Computed values

[r²SCAN+U] Ni1 O4 W1 (space group P2₁/c): net moment = 0.00 μB/atom
[r2SCAN] Sr2BC2N2(CN) (space group P-1): net moment = 0.00 μB/atom
[r²SCAN+rVV10] Cs1 Lu1 S2 (space group P6₃/mmc): net moment = 0.00 μB/atom
[r2SCAN] Cs4 Pb4 Pd1 (space group C2/c): net moment = 0.00 μB/atom
[r2SCAN] Al1 As1 Zr4 (space group I422): net moment = 0.00 μB/atom
[LAK] Li1 P1 Rb2 (space group Cmcm): net moment = 0.00 μB/atom
[r²SCAN+rVV10] Cl8 S5 Sb1 Sc5 (space group Pm): net moment = 0.00 μB/atom
[r2SCAN] Y4MgO4S3 (space group R-3m): net moment = 0.00 μB/atom
[r2SCAN] Co2FeS4 (space group Fd-3m) (remark: the magnetic order is undecided): net moment = 0.00 μB/atom
[r²SCAN+rVV10] B1 Pd7 Pr1 (space group P4/nmm) (remark: 4f moments left out): net moment = 0.00 μB/atom
[PBE] Li2 Np1 Te2 (space group I4/mmm): net moment = 1.00 μB/atom
[HSE06] Li3PO2F4 (space group I-42m): net moment = 0.00 μB/atom
[r2SCAN] Cr1 Ir1 Pt2 (space group P4/mmm): net moment = 0.63 μB/atom
[r2SCAN] Cl2 Cs2 O1 Rb2 (space group I4/mmm): net moment = 0.00 μB/atom
[r2SCAN] N4 Si3 (space group Cmc2₁): net moment = 0.00 μB/atom
[r2SCAN] Cr1 Na1 Se2 (space group R3̄m): net moment = 0.75 μB/atom; vs experiment: saturation moment per atom 0.75 μB (single crystal, in a saturating field, 2 K, SQUID magnetometry)
[PBE] Ce1 In1 Rh2 (space group I4/mmm): net moment = 0.07 μB/atom
[r²SCAN+U] La1 Li1 O4 V1 (space group P4/nmm): net moment = 0.00 μB/atom
[PBEsol] Ge1 N1 Ni2 Sr2 (space group Immm) (remark: the magnetic order is undecided): net moment = 0.07 μB/atom
[r2SCAN] Hf3 Nb2 Si3 (space group P6₃/mcm): net moment = 0.00 μB/atom
[r2SCAN] Ga1 Ge3 O6 (space group Pmn2₁): net moment = 0.00 μB/atom
[PBE] Ag2 Eu1 Li3 (space group P6/mmm): net moment = 1.22 μB/atom
[r²SCANh] Al2 Lu2 O7 Sr1 (space group Cmcm): net moment = 0.00 μB/atom
[r²SCAN+U] gamma-MnO(OH) (space group P2₁/c): net moment = 1.00 μB/atom
[r²SCAN+D3] Ag1 K1 La2 S4 (space group Cmcm): net moment = 0.00 μB/atom
[HSE06] Cl6 Cs3 Lu1 (space group R3̄c): net moment = 0.00 μB/atom
[r2SCAN] Cr1 F6 Li1 Mn1 (space group P4₂nm): net moment = 0.00 μB/atom; vs experiment: Cr1 F6 Li1 Mn1 (phase not stated): saturation moment per atom 0.456 μB (4.2 K)
[r²SCAN+rVV10] H1 Na1 O2 Pb1 (space group P4/nmm): net moment = 0.00 μB/atom
[r2SCAN] As2S (space group C2/c): net moment = 0.00 μB/atom
[HSE06] SrIn2P2 (space group P63/mmc): net moment = 0.00 μB/atom
[r2SCAN] As2 C2 Mn3 Th2 (space group I4/mmm): net moment = 0.00 μB/atom
[PBE0] Be2ScF7 (space group C2/c): net moment = 0.00 μB/atom